formula	space group	system	functional	remark	result	experiment
rock-salt lead monoselenide	-	-	PBEsol	-	atomic volume 28.3 A^3/atom	volume 28.67 Å³/atom (298 K, diffraction)
InSc2N3	No. 71	constrained to the YSc2N3 lattice	PET-MAD-S 1.6+D3(BJ) (machine-learned potential)	-	compression modulus 161 GPa	-
Sn2Sc2SeTe4	No. 8	-	PBE	-	calculated Eg (direct) 0.928 eV	-
thorium titanate	No. 12	-	PBEsol	-	atomic volume 12.7 A^3/atom	volume 12.86 Å³/atom (diffraction)
GaAlNP	No. 156	P = 6 GPa	PBEsol	without LO-TO splitting	top zone-centre optical mode 716 cm^-1	-
ordered Sc0.75In0.25N	No. 65	+2.4% biaxial strain parallel to (001)	LDA	-	average electron effective mass 0.25 m0	-
ordered Sn0.5Ge0.5Se2	No. 82	+1.5% biaxial strain parallel to (001)	WC	doubtful: it relaxed to a cell whose proportions differ from the given one's by over 8%	calculated electronic band gap 1.11 eV	-
TiSiC2	No. 186	-	PET-MAD-S 1.6 (machine-learned potential)	-	compression modulus 178 GPa	-
ordered Ge0.25Si0.75O2	No. 12	-1.5% biaxial strain parallel to (100)	PBE	-	atomic volume 8.3 A^3/atom	-
CdSnO2	No. 99	-	HSE06@PBE	-	calculated electronic band gap 1.31 eV	-
AgZr2	No. 139	-	PET-OMat-S (machine-learned potential)	without LO-TO splitting	top zone-centre optical mode 192 cm^-1	-
AgLiClBr	No. 156	+3% biaxial strain parallel to (10-10)	HSE06@PBE	-	calculated Eg (direct) 3.316 eV	-
Ge2Ga2Te5	No. 164	-	LDA	doubtful: it includes the strain energy of another functional's geometry	heat of formation -0.12 eV atom⁻¹	-
zinc-blende boron monophosphide	No. 216	-	HSE06	-	calculated Eg (direct) 4.413 eV	BP (F-43m): smallest direct gap 4.25 eV (film, photo- and electroreflectance)
BiRuSc2O6	R3	-	AM05	-	heat of formation -2.20 eV atom⁻¹	-
TiMo	No. 166	-	r2SCAN	doubtful: it includes the strain energy of another functional's geometry	total energy with respect to the Cmme structure 210.4 meV/atom	-
GaMgInO4	No. 160	-	LDA	doubtful	orientationally averaged effective hole mass (harmonic average) 2.406 m0	-
TaMo3S7Te	No. 8	-0.5% biaxial strain parallel to (100)	vdW-DF-cx	-	electronic DOS in a window of about ±0.4 eV centered on the Fermi energy 0.267 states/eV per atom; ΔE vs. the undeformed cell 0.725 meV/atom; average in-plane normal stress (+ tensile, − compressive) -1.188 GPa	-
ordered Cd0.2Hg0.4Zn0.4Te	No. 44	+2.25% [100] uniaxial strain	Stillinger-Weber (force field)	-	ΔE vs. the undeformed cell 2.650 meV/atom; longitudinal stress in uniaxial tension (+) or compression (−) 1.211 GPa	-
Cs3AgO	No. 194	-3% biaxial strain parallel to (10-10)	PBEsol	-	calculated electronic band gap 1.36 eV	-
ordered CsNiCl1.5I1.5	No. 8	-	PBE	-	atomic volume 35.0 A^3/atom	-
PbHg2I6	R3m	on the lattice of PbCd2I6	PBE+D3(BJ)	-	⟨dNN⟩ 3.099 angstrom; mean Hg-site bond distance (CN = 6) 3.043 angstrom	-
Eu2MgO3	No. 71	-	PBEsol	-	heat of formation -2.74 eV atom⁻¹	-
H2CdO2	-	ultrathin sheet, both in-plane lattice constants changed by -2%	r2SCAN	-	E_vac − E_CBM 1.70 eV	-